Calculations on a phosphorus-for-tellurium substitution in Hf$_{2}$SSe$_{2}$Te (P3m1) (site fraction 1/4) with vdW-DF2 (remark: doubtful) yield an electronic density of states near the Fermi level (within about 0.4 eV) of 0.164 states/eV per atom. Calculations on Ga3AlN4 (Cm) with SevenNet-l3i5+D3(BJ) (machine-learned potential) yield an average volume per atom of 11.2 A^3/atom. With DFT-r2SCAN, we obtain for the (110) surface of MnP$_{4}$Rh (P2/m) (thickness t = 9.7 Å) an electronic density of states near the Fermi level (within about 0.2 eV) of 0.341 states/eV per atom, a spin polarization near E$_{F}$ of -50.67 % and a largest local magnetic moment (spin contribution) of 1.396 μ_B. In experiments on C (graphene, P63/mmc), the work function is 4.31 eV (monolayer, film, 300 K, scanning Kelvin probe microscopy with gold-calibrated tip). With rev-vdW-DF2, we obtain for a sheet of C (R-3m) (1 layer) (remark: doubtful) a WF of 4.39 eV. With DFT-PBEsol, we obtain for Ge$_{2}$O$_{6}$PbSr (P4/mmm) (remark: doubtful) an electronic density of states near the Fermi level (within about 0.4 eV) of 0.020 states/eV per atom. Calculations on a mercury-for-indium substitution in CdIn$_{2}$O$_{6}$Sn (P-3m1) (Hg doping level: 12.5%) with HSEsol yield a calculated largest eigenvalue gap in the neighborhood of the Fermi level of 0.597 eV and a calculated gap between the highest occupied and lowest unoccupied levels of 0.000 eV. Calculations on a freestanding sheet of Al$_{2}$GaIn$_{3}$S$_{6}$ with DFT-PBEsol (remark: doubtful) yield an electron affinity χ of 4.61 eV. Calculations on ordered CdS0.25Se0.25Te0.5 (Cm, no. 8) with MACE-MPA-0+D3(BJ) (machine-learned potential) yield an average volume per atom of 30.9 A^3/atom.